Formula  Space group  Case  Functional  Volume [Å³/atom]  lab value
tetragonal Sc2PN  P4/mmm  -  hybrid DFT (HSE06)  15.1  -
L12 ZrRh3  -  biaxial ε_∥ = +2.4%, (111) plane  DFT (PBEsol)  15.4  unstrained ZrRh3 (Pm-3m): volume 15.14 Å³/atom (diffraction)
tetragonal Cs5AgO2Te  P4/mmm  -  GAM  42.8  -
orthorhombic Zn2SiO4  Cmmm  -  DFT (PBEsol)  9.6  Zn2SiO4 (R-3): volume 12.46 Å³/atom (diffraction)
tetragonal AuCu3Zn4  P4/mmm  -  r²SCAN+SOC  13.3  -
tetragonal Pd5Al7  I4mm  -  HSE03  16.6  -
monoclinic Ga2BNAs2  Cm  -  DFT (r2SCAN)  15.7  -
hexagonal MgYZn4  P6/mmm  -  MS2  17.9  -
Ti6AuTe2  P-62m  -  AM05  17.8  -
RbH2PO3S  Cm  -  hybrid DFT (HSE06)  15.8  -
AgAlO2  P63/mmc  -  PET-OMat-S+D3(BJ) (machine-learned potential)  11.1  volume 11.09 Å³/atom (diffraction)
CaScZn4  Pmmm  -  DFT (r2SCAN)  18.8  -
tetragonal Ta8Si3C  P422  -  DFT (r2SCAN)  15.3  -
tetragonal La2Rh4NiPdB2  I4/mmm  [001] axis strained uniaxially by -3%  r²SCAN+rVV10+SOC  14.9  -
tetragonal ScAl2N3  I-4m2  -  DFT (PBEsol)  11.7  -
tetragonal Mg2Os2P  P4/mbm  -  TM  15.9  -